B12PbSn (space group P4/mmm) | HSE06@PBE | calculated smallest direct gap 1.351 eV
HfZrTi2O8 (space group C222) | GGA-PBEsol | calculated smallest direct gap 2.077 eV
ZrSnO4 (space group Cmmm) | TASK | calculated smallest direct gap 3.423 eV
germanium (space group Cmcm) | HSEsol (remark: doubtful: the step to a band edge, which was taken from another method's bands, may not hold here) | calculated smallest direct gap 0.739 eV
alpha-tellurium dioxide, (001)-plane biaxial strain: -1.6% | GGA-PBE | calculated smallest direct gap 2.930 eV [measured: unstrained TeO2 (alpha-TeO2 (paratellurite), P41212): smallest direct gap = 3.79 eV (powder, diffuse reflectance spectroscopy)]
Ga4P2AsSb (space group Amm2), +1.5% uniaxial strain along [100] | r²SCAN | calculated smallest direct gap 0.507 eV
Sc3InAlN5 (space group R3m), +3.6% biaxial strain in the (0001) plane | GGA-PBE | calculated smallest direct gap 1.911 eV
GaAlO3 (space group R32), pressurized to 7.5 GPa | GGA-PBE | calculated smallest direct gap 4.234 eV [measured: GaAlO3 (alloy, R-3c): band gap = 6.45 eV (film, XPS energy-loss onset)]
Ge2BiSbTe5 (space group R3m), at 3 GPa | optB88-vdW | calculated smallest direct gap 0.308 eV
LiO3Cl (space group Pnma) | PBE0@PBE | calculated smallest direct gap 7.389 eV
HfPtS2Se2 (space group P3m1) | PBE0@PBE | calculated smallest direct gap 2.578 eV
8H-zinc sulfide | GGA-PBEsol | calculated smallest direct gap 2.104 eV [measured: band gap = 3.83 eV (8H)]
Sn2Ge2SSe3 (space group Pm), +2.4% (001) biaxial strain, out-of-plane dimension fixed | PBE0 | calculated smallest direct gap 2.003 eV
SnSi3O8 (space group P-4m2), pressurized to 6 GPa | HSE06@PBE | calculated smallest direct gap 5.649 eV
InGa2P3 (space group P3m1) | PBE0 | calculated smallest direct gap 2.351 eV
BaAl2Te4 (space group I422) | GGA-PBEsol | calculated smallest direct gap 1.604 eV